Computed values

Formula, Space group, Case, Method, Result, experiment
tetragonal Ca3Hg2, P4/mbm, -, GGA-PBE, a-axis length 8.546 angstrom; unit cell dimension c 4.231 angstrom; calculated density 5.604 g/cm³; mean nearest-neighbour (NN) spacing 3.251 angstrom, "a = 8.476, c = 4.197 Å (U3Si2 type)"
rhombohedral InAl3O6, R3, +2% (0001) biaxial strain, GGA-PBEsol, a-axis length 5.064 angstrom; unit cell dimension c 13.16 angstrom; calculated density 4.974 g/cm³; mean nearest-neighbour (NN) spacing 1.920 angstrom; distance from indium to the closest atom in its first coordination shell 2.087 angstrom; longest In–neighbour distance in the first coordination sphere 2.300 angstrom, -
chalcopyrite CdGeAs2, I-42d, -0.75% biaxial strain in the (001) plane, r²SCAN, a-axis length 5.940 angstrom; unit cell dimension c 11.41 angstrom; calculated density 5.527 g/cm³; mean nearest-neighbour (NN) spacing 2.493 angstrom; distance from arsenic to the closest atom in its first coordination shell 2.444 angstrom; longest As–neighbour distance in the first coordination sphere 2.640 angstrom, "unstrained CdGeAs2 (chalcopyrite, I-42d): density = 5.6 g/cm³ (298 K, crystalline); unstrained CdGeAs2 (tetragonal chalcopyrite, I-42d): a = 5.945, c = 11.215 Å (high-resolution XRD)"
tetragonal Hf2Ti2VN5, I4/mmm, at 4 gigapascals, GGA-PBEsol, a-axis length 3.049 angstrom; unit cell dimension c 21.43 angstrom; calculated density 9.564 g/cm³; mean nearest-neighbour (NN) spacing 2.067 angstrom; distance from hafnium to the closest atom in its first coordination shell 2.144 angstrom; longest Hf–neighbour distance in the first coordination sphere 2.304 angstrom, -
orthorhombic WMo, Cmm2, -, LDA, a-axis length 3.118 angstrom; lattice parameter b 4.406 angstrom; unit cell dimension c 17.68 angstrom; calculated density 15.30 g/cm³; mean nearest-neighbour (NN) spacing 2.697 angstrom; shortest distance between tungsten and a neighbouring atom 2.699 angstrom, -
orthorhombic Ni3Cu3Sn2, Amm2, -1.5% (001) biaxial strain, GGA-PBEsol, a-axis length 4.182 angstrom; lattice parameter b 5.275 angstrom; unit cell dimension c 9.340 angstrom; calculated density 9.736 g/cm³; mean nearest-neighbour (NN) spacing 2.537 angstrom; distance from tin to the closest atom in its first coordination shell 2.592 angstrom, -
rhombohedral lithium bismuthate (LiBiO3), R-3c, +2% (0001) biaxial strain, GGA-PBE, a-axis length 5.561 angstrom; unit cell dimension c 14.21 angstrom; calculated density 6.911 g/cm³; mean nearest-neighbour (NN) spacing 2.011 angstrom; distance from bismuth to the closest atom in its first coordination shell 2.151 angstrom; longest Bi–neighbour distance in the first coordination sphere 2.151 angstrom, -
rhombohedral Sc4AlN5, R-3m, +3% (0001) biaxial strain, GGA-PBE, a-axis length 3.236 angstrom; unit cell dimension c 37.87 angstrom; calculated density 4.015 g/cm³; mean nearest-neighbour (NN) spacing 2.246 angstrom; distance from scandium to the closest atom in its first coordination shell 2.271 angstrom; longest Sc–neighbour distance in the first coordination sphere 2.276 angstrom, -
hexagonal LaY, P-6m2, -, LDA, a-axis length 3.560 angstrom; unit cell dimension c 5.726 angstrom; calculated density 6.020 g/cm³; mean nearest-neighbour (NN) spacing 3.524 angstrom; distance from yttrium to the closest atom in its first coordination shell 3.524 angstrom; longest Y–neighbour distance in the first coordination sphere 3.560 angstrom, -
anhydrite (CaSO4), Cmcm, -, GGA-PBEsol, a-axis length 6.994 angstrom; lattice parameter b 6.183 angstrom; unit cell dimension c 7.003 angstrom; calculated density 2.986 g/cm³; mean nearest-neighbour (NN) spacing 1.627 angstrom; distance from calcium to the closest atom in its first coordination shell 2.339 angstrom, "a = 6.993, b = 6.241, c = 7.001 Å (diffraction, on the paper's own axes), density = 2.93 g/cm³ (anhydrite)"
GaIn2BN4, Cm, -, GGA-PBE, a-axis length 11.93 angstrom; lattice parameter b 3.315 angstrom; unit cell dimension c 5.570 angstrom; calculated density 6.151 g/cm³; mean nearest-neighbour (NN) spacing 1.811 angstrom; β (conventional cell) 116.1 deg, -
rhombohedral Zn2SnGeO6, R3, +1.5% (0001) biaxial strain, r²SCAN, a-axis length 5.235 angstrom; unit cell dimension c 13.73 angstrom; calculated density 6.391 g/cm³; mean nearest-neighbour (NN) spacing 1.960 angstrom; distance from tin to the closest atom in its first coordination shell 2.053 angstrom; longest Sn–neighbour distance in the first coordination sphere 2.114 angstrom, -
monoclinic GeSiO4, P21/c, +2.4% (010) biaxial strain, GGA-PBE, a-axis length 5.295 angstrom; lattice parameter b 4.275 angstrom; unit cell dimension c 5.294 angstrom; calculated density 5.011 g/cm³; mean nearest-neighbour (NN) spacing 1.822 angstrom; distance from silicon to the closest atom in its first coordination shell 1.791 angstrom, -
triclinic Na8Li6Fe2O9, P1, -, PBE+U, a-axis length 6.272 angstrom; lattice parameter b 6.320 angstrom; unit cell dimension c 8.991 angstrom, -
orthorhombic Ga2B2N3As, Pmm2, at 1 gigapascals, rVV10, a-axis length 3.096 angstrom; lattice parameter b 6.818 angstrom; unit cell dimension c 5.422 angstrom; calculated density 4.034 g/cm³; mean nearest-neighbour (NN) spacing 1.725 angstrom; distance from boron to the closest atom in its first coordination shell 1.482 angstrom, -
monoclinic BaPbN2C2S2Cl2, Pm, under uniaxial strain of -1.6% in the [010] direction, GGA-PBEsol, a-axis length 5.740 angstrom; lattice parameter b 4.353 angstrom; unit cell dimension c 8.656 angstrom; calculated density 4.138 g/cm³; mean nearest-neighbour (NN) spacing 1.952 angstrom; distance from sulfur to the closest atom in its first coordination shell 1.621 angstrom, -
B13N2, R-3m, at 8 GPa, r²SCAN, a-axis length 5.428 angstrom; unit cell dimension c 12.25 angstrom; calculated density 2.686 g/cm³; mean nearest-neighbour (NN) spacing 1.581 angstrom, "B13N2 (R-3m) at ambient pressure: a = 5.458, c = 12.253 Å (polycrystal, X-ray diffraction), density = 2.666 g/cm³"
Sc2MgO4, R3m, at 2.5 GPa, GGA-PBEsol, a-axis length 3.370 angstrom; unit cell dimension c 25.38 angstrom; calculated density 3.557 g/cm³; mean nearest-neighbour (NN) spacing 2.003 angstrom; distance from oxygen to the closest atom in its first coordination shell 1.951 angstrom; longest O–neighbour distance in the first coordination sphere 2.199 angstrom, -
orthorhombic MgZn3O4, Amm2, under uniaxial strain of +2.25% in the [001] direction, GGA-PBE, a-axis length 3.268 angstrom; lattice parameter b 7.894 angstrom; unit cell dimension c 8.082 angstrom; calculated density 4.531 g/cm³; mean nearest-neighbour (NN) spacing 1.975 angstrom; distance from oxygen to the closest atom in its first coordination shell 1.971 angstrom, -
trigonal GeBi2Sb2Te7, P3m1, -1.5% (0001) biaxial strain, rev-vdW-DF2, a-axis length 4.281 angstrom; unit cell dimension c 24.22 angstrom; calculated density 7.030 g/cm³; mean nearest-neighbour (NN) spacing 3.039 angstrom; distance from bismuth to the closest atom in its first coordination shell 3.061 angstrom; longest Bi–neighbour distance in the first coordination sphere 3.262 angstrom, -
orthorhombic Hf3ZrSe8, Amm2, -1.5% (001) biaxial strain, GGA-PBEsol, a-axis length 4.502 angstrom; lattice parameter b 8.980 angstrom; unit cell dimension c 13.40 angstrom; calculated density 7.716 g/cm³; mean nearest-neighbour (NN) spacing 2.632 angstrom; distance from selenium to the closest atom in its first coordination shell 2.626 angstrom, -
Hf3Ta2NbC6, C2/m, +1% biaxial strain in the (001) plane, GGA-PBE, a-axis length 16.89 angstrom; lattice parameter b 3.248 angstrom; unit cell dimension c 5.569 angstrom; calculated density 12.26 g/cm³; mean nearest-neighbour (NN) spacing 2.269 angstrom; distance from hafnium to the closest atom in its first coordination shell 2.306 angstrom, -
trigonal TaNbSSe3, P3m1, -1.5% (0001) biaxial strain, PBE+D3(BJ), a-axis length 3.343 angstrom; unit cell dimension c 24.51 angstrom; calculated density 7.600 g/cm³; mean nearest-neighbour (NN) spacing 2.540 angstrom; distance from sulfur to the closest atom in its first coordination shell 2.457 angstrom; longest S–neighbour distance in the first coordination sphere 2.459 angstrom, -
orthorhombic BaSrZr2O6, Amm2, +3.6% (001) biaxial strain, GGA-PBEsol, a-axis length 8.608 angstrom; lattice parameter b 6.089 angstrom; unit cell dimension c 5.739 angstrom; calculated density 5.558 g/cm³; mean nearest-neighbour (NN) spacing 2.238 angstrom; longest Zr–neighbour distance in the first coordination sphere 2.181 angstrom, -
monoclinic Ag5CuSn2, P21/m, under uniaxial strain of -1.2% in the [001] direction, GGA-PBEsol, a-axis length 7.793 angstrom; lattice parameter b 4.696 angstrom; unit cell dimension c 7.700 angstrom; calculated density 10.01 g/cm³; mean nearest-neighbour (NN) spacing 2.840 angstrom; distance from silver to the closest atom in its first coordination shell 2.833 angstrom, -
hexagonal VMoS2Se2, P-6m2, +0.8% (0001) biaxial strain, PBE+D3(BJ), a-axis length 3.232 angstrom; unit cell dimension c 12.22 angstrom; calculated density 5.542 g/cm³; mean nearest-neighbour (NN) spacing 2.442 angstrom; distance from selenium to the closest atom in its first coordination shell 2.467 angstrom; longest Se–neighbour distance in the first coordination sphere 2.467 angstrom, -
orthorhombic tritantalum pentanitride (Ta3N5), Imm2, -, r²SCAN, a-axis length 3.429 angstrom; lattice parameter b 10.63 angstrom; unit cell dimension c 5.061 angstrom; calculated density 11.03 g/cm³; mean nearest-neighbour (NN) spacing 2.018 angstrom; distance from nitrogen to the closest atom in its first coordination shell 1.987 angstrom, "Ta3N5 (Ti3O5 type, C2/m): density = 10.04 g/cm³ (calculated from lattice constants, electron diffraction)"
MoCuAl10, R-3, -, r²SCAN, a-axis length 4.887 angstrom; unit cell dimension c 26.48 angstrom; calculated density 3.906 g/cm³; mean nearest-neighbour (NN) spacing 2.721 angstrom, -
Cu3Au-type Ni3Pt, -, -, GGA-PBE, a-axis length 3.654 angstrom; calculated density 12.63 g/cm³; mean nearest-neighbour (NN) spacing 2.584 angstrom; distance from nickel to the closest atom in its first coordination shell 2.584 angstrom; longest Ni–neighbour distance in the first coordination sphere 2.584 angstrom, a = 3.67 Å (cP4)
rhombohedral Sb2MnFeO6, R3, under uniaxial strain of +1% in the [0001] direction, GGA-PBEsol, a-axis length 5.520 angstrom; unit cell dimension c 13.78 angstrom; calculated density 6.168 g/cm³; mean nearest-neighbour (NN) spacing 1.955 angstrom; distance from manganese to the closest atom in its first coordination shell 1.907 angstrom; longest Mn–neighbour distance in the first coordination sphere 2.017 angstrom, -
rhombohedral GaAlN2, R-3m, +1% (0001) biaxial strain, GGA-PBEsol, a-axis length 2.955 angstrom; unit cell dimension c 14.29 angstrom; calculated density 5.749 g/cm³; mean nearest-neighbour (NN) spacing 2.067 angstrom; distance from nitrogen to the closest atom in its first coordination shell 2.053 angstrom; longest N–neighbour distance in the first coordination sphere 2.109 angstrom, -
rhombohedral trinickel tellurate (Ni3TeO6), R3, -, GGA-PBEsol, a-axis length 5.068 angstrom; unit cell dimension c 13.75 angstrom; calculated density 6.511 g/cm³; mean nearest-neighbour (NN) spacing 1.987 angstrom, "a = 5.106, c = 13.762 Å (295 K, X-ray powder diffraction)"